Computed values

Task: estimate the TM result for Ba2In2O5 (P4/mmm).
Answer: computed lowest direct bandgap 0.839 eV
In experiments on Ba2In2O5 (Ima2), the optical gap is 2.94 eV (at an unstated temperature, by diffuse reflectance spectroscopy, on a polycrystal).

Task: estimate the PBEsol+D3(BJ) result for K3Cu3P2 (R-3m) (at 1 GPa).
Answer: computed lowest direct bandgap 1.272 eV

Task: estimate the LDA (VWN) result for rock-salt SrSe (Fm-3m) (-3.6% biaxial strain in the (001) plane).
Answer: computed lowest direct bandgap 2.453 eV
Measurements on unstrained SrSe (NaCl type, Fm-3m) find a smallest direct gap of 4.47 eV (single crystal, 2 K, direct gap at X point).

Task: estimate the PBEsol+D3 result for Ga1 H4 In1 Na2 (Amm2) (+1.6% [001] uniaxial strain).
Answer: computed lowest direct bandgap 1.034 eV

Q: What does vdW-DF give for Ga1 O1 P1 S3 (P1) (+1.2% [001] uniaxial strain)?
A: The computed lowest direct bandgap is 2.642 eV.

Q: What does HSE06 give for Cs2PdTe2 (Immm)?
A: The computed lowest direct bandgap is 2.197 eV and the hole effective mass mh* harmonically averaged over directions is 0.636 m₀.

Q: What does HSE06 give for Bi2 S6 Sb1 Sc1 (P1) (+2.4% [001] uniaxial strain)?
A: The computed lowest direct bandgap is 2.514 eV.

Q: What does HSE06 give for CsRbBi2S4 (C2) (+2.4% shear strain between [100] and [010])?
A: The computed lowest direct bandgap is 2.765 eV, the E_strain is 0.402 meV/atom and the σ_shear is 0.144 GPa.

Task: estimate the HSE06 result for Al1 In1 Mg1 Se4 (I-4) (+1.5% (110) biaxial strain).
Answer: computed lowest direct bandgap 2.759 eV

Q: What does AM05 give for Br5 Cl1 Cs2 Li4 (I-42m)?
A: The computed lowest direct bandgap is 4.641 eV.

Task: estimate the PBEsol result for O4 Pb1 Sr3 (Pm-3m) (in the unit cell of Sr₃CaO₄).
Answer: computed lowest direct bandgap 1.357 eV

Q: What does r2SCAN give for 2H-CuAlO₂ (P6₃/mmc) (+2% (11-20) biaxial strain, out-of-plane dimension fixed)?
A: The computed lowest direct bandgap is 2.829 eV.

Task: estimate the GW (G₀W₀@PBE) result for Pt1 Sb1 Y1 (F-43m).
Answer: computed lowest direct bandgap 0.689 eV
Experiment gives it a band gap of 0.16 eV (high-temperature resistivity).

Task: estimate the DD-r2SCANH result for Al1 Cl6 Cs1 Pb1 (P312).
Answer: computed lowest direct bandgap 6.951 eV

Q: What does HSE06 give for orthorhombic BaSi₂ (-3% [010] uniaxial strain)?
A: The computed lowest direct bandgap is 1.500 eV.
In experiments on BaSi2 (Pnma), the smallest direct gap is 1.39 eV (film, 500 nm, 295 K, direct absorption edge from photocurrent spectrum).

Q: What does HSEsol give for Cl6 Cs2 Ga1 Li1 (P-3m1)?
A: The computed lowest direct bandgap is 4.811 eV.

Q: What does GW (G₀W₀@PBEsol) give for Al1 Te1 (R-3m) (+0.75% (0001) biaxial strain)?
A: The computed lowest direct bandgap is 2.226 eV.

Task: estimate the HISS+SOC result for Cd4 Pb1 S3 Se2 (C2/m).
Answer: computed lowest direct bandgap 2.118 eV

Task: estimate the DD-r2SCANH result for Al1 B2 Ga1 N4 (Amm2) (-0.75% (001) biaxial strain).
Answer: computed lowest direct bandgap 5.215 eV

Q: What does optB88-vdW give for CdZn7Se2Te6 (Pmm2)?
A: The computed lowest direct bandgap is 0.969 eV.

Task: estimate the B1WC result for Ba2 La1 O6 Ta1 (R-3) (-2.4% (10-10) biaxial strain).
Answer: computed lowest direct bandgap 5.125 eV

Q: What does HISS give for Ge1 Mn1 Rh1 Ti1 (F-43m)?
A: The computed lowest direct bandgap is 2.093 eV.

Task: estimate the HSE06 result for Mg2 O1 S1 (Pmmn) (at 4 GPa).
Answer: computed lowest direct bandgap 4.341 eV

Q: What does DD-r2SCANH give for CsScCdBr6 (P312)?
A: The computed lowest direct bandgap is 6.003 eV.